Calculated properties

montroydite (mercury oxide) (Pnma, no. 62), (010) plane strained biaxially by -2.4% by LDA (remark: doubtful: it relaxed to a cell whose proportions differ from the given one's by over 8%) → CBM effective mass 0.53 m0
Co$_5$Si (Cmmm, no. 65), ferromagnetic by AM05 → net magnetization 0.87 μB/atom
ZrMo$_2$SnSe$_8$ (P2/m, no. 10), under 4 GPa by HSE06 → density of electronic states g(E) within roughly 0.4 eV on either side of the Fermi level 0.201 states/eV per atom
CBrN (I4mm, no. 107), under 2 GPa by DD-PBE0 → optical absorption threshold at 10 per micron 8.975 eV, R(589 nm) 5.827 %, refractive index at a wavelength of 589 nm 1.636, absorption index k at 589 nm 0.000, refractive index at a wavelength of 193 nm 1.830, absorption index k at 193 nm 0.000
Bi$_3$S$_4$ (C2/m, no. 12) by HSE06 → calculated band gap 0.00 eV
Cr$_2$B$_3$ (Cmcm, no. 63), -1% [010] uniaxial strain by PBEsol → atomic volume 7.6 A^3/atom; vs lab value: unstrained Cr2B3 (Cmcm): volume 8.10 Å³/atom (diffraction)
Ta$_5$Cr$_2$ (R-3m, no. 166), (0001) plane strained biaxially by +1.5% by PET-OMAD-S (machine-learned potential) → atomic volume 16.0 A^3/atom
CrV$_2$MoN$_4$ (P-3m1, no. 164), +2% equibiaxial strain in (0001), other strain components zero by SCAN+rVV10 → calculated band gap 0.00 eV
CuMn$_2$Se$_4$ (Fd-3m, no. 227), AFM ↑↑↓↓ by PBEsol → mean nearest-neighbour distance 2.366 Å
TaGe$_2$ (tantalum digermanide) (I4/mmm, no. 139) by OFR2 → atomic volume 15.9 A^3/atom; vs lab value: TaGe2 (P6222): volume 15.79 Å³/atom (diffraction)
K$_4$Zn$_4$As$_2$BiSb (I4mm, no. 107) by PET-MAD-S 1.6 (machine-learned potential) → bulk elastic modulus 26 GPa
Nb$_3$GaN (Cmcm, no. 63), (001) plane strained biaxially by +1.6% by HSE06 → calculated band gap 0.00 eV
K2LiScBr6 (I4/m) by r2SCAN → atomic volume 29.6 A^3/atom
Sc$_2$STe$_2$ (R-3m, no. 166) by HSE06 → calculated band gap 0.48 eV
CaTiPb$_2$O$_6$ (P4mm, no. 99), +1.5% equibiaxial strain in (001), other strain components zero by r2SCAN → mean nearest-neighbour distance 2.082 Å, shortest Ti nearest-neighbour distance 1.731 Å, longest Ti–neighbour distance in the first coordination sphere 1.731 Å
TiRu$_2$Ga (Fm-3m, no. 225), constrained to the TiCo$_2$Ga lattice by PBEsol → calculated band gap 0.00 eV
NbW2Mo3Co7 (R3m) by PET-OMat-S (machine-learned potential) → C$_{44}$ 87.75 GPa, Voigt-Reuss-Hill Poisson ratio ν$_{VRH}$ 0.297, aggregate compressional wave velocity V$_P$ 5.659 km/s, isotropic aggregate V$_S$ 3.042 km/s, elastic-constant Debye temperature T$_D$ 431.1 K
Rh5Co (P-3m1), +1% biaxial strain in the (0001) plane by rVV10 → density of electronic states g(E) within roughly 0.2 eV on either side of the Fermi level 1.464 states/eV per atom, spin polarization around the Fermi energy -8.80 %, highest spin magnetic moment among all atomic sites 1.819 μ_B, atomic orbital magnetic moment (most magnetic element) 0.116 μ_B, strain energy per atom 4.429 meV atom⁻¹, direction-averaged in-plane stress σ$_{ip}$ (positive for tension) 4.884 GPa
MnCoB$_2$ (Pmc2$_1$, no. 26), under 6 GPa by LDA (remark: doubtful) → magnetocrystalline anisotropy per atom (positive favours an easy axis over an easy plane) 0.001 meV atom⁻¹, magnetocrystalline anisotropy constant K (K > 0 for an easy axis) 0.032 MJ/m³, atomic orbital magnetic moment (most magnetic element) 0.002 μ_B
PbGe$_3$S$_4$ (Pmmm, no. 47) by HSE06 → density of electronic states g(E) within roughly 0.2 eV on either side of the Fermi level 0.008 states/eV per atom
MgTe2O5 (C2/c) by MS1 → CBM effective mass 0.59 m0
Ag$_2$ZnF$_4$ (I4/mmm, no. 139) by HSE06 → atomic volume 14.3 A^3/atom
AuPd$_4$NiSn$_2$ (Amm2, no. 38) by r2SCAN → density of electronic states g(E) within roughly 0.2 eV on either side of the Fermi level 0.431 states/eV per atom
VO (vanadium monoxide) (P6$_3$mc, no. 186) by LDA → density of electronic states g(E) within roughly 0.4 eV on either side of the Fermi level 1.043 states/eV per atom
TaFePt$_2$ (I4/mmm, no. 139), ferromagnetic alignment by PBEsol → net magnetization 0.57 μB/atom
AuSi$_6$F$_5$ (Cmcm, no. 63) by rev-vdW-DF2 → R(589 nm) 23.16 %, refractive index at a wavelength of 589 nm 2.136, absorption index k at 589 nm 1.134, refractive index at a wavelength of 193 nm 1.605, absorption index k at 193 nm 1.704
IrCu$_4$Ag (P3m1, no. 156), +2% [11-20] uniaxial strain by AM05 (remark: doubtful: the average over energy may be far from the value at the Fermi level itself, and can even change the other way) → density of electronic states g(E) within roughly 0.2 eV on either side of the Fermi level 0.539 states/eV per atom
BaAg2CuF8 (I-4), at 5 GPa by PBEsol → atomic volume 12.9 A^3/atom
NaGeP (R3m) by PBEsol → C$_{13}$ 15.81 GPa, C$_{33}$ 66.10 GPa, C$_{44}$ 15.89 GPa, Voigt-Reuss-Hill Poisson ratio ν$_{VRH}$ 0.234, aggregate compressional wave velocity V$_P$ 4.927 km/s, isotropic aggregate V$_S$ 2.903 km/s
IrCoNi$_2$Al$_4$ (Pmm2, no. 25) by PBEsol → atomic volume 12.1 A^3/atom
Sn$_2$PtS$_6$, sheet by r2SCAN (remark: without LO-TO splitting) → highest phonon wavenumber at q = 0 (without LO–TO splitting) 343 cm-1
Fe2Co5Zn (I4/mmm) by MACE-MPA-0 (machine-learned potential) → C$_{44}$ 123.2 GPa, Voigt-Reuss-Hill Poisson ratio ν$_{VRH}$ 0.316, aggregate compressional wave velocity V$_P$ 5.889 km/s, isotropic aggregate V$_S$ 3.055 km/s, elastic-constant Debye temperature T$_D$ 448.5 K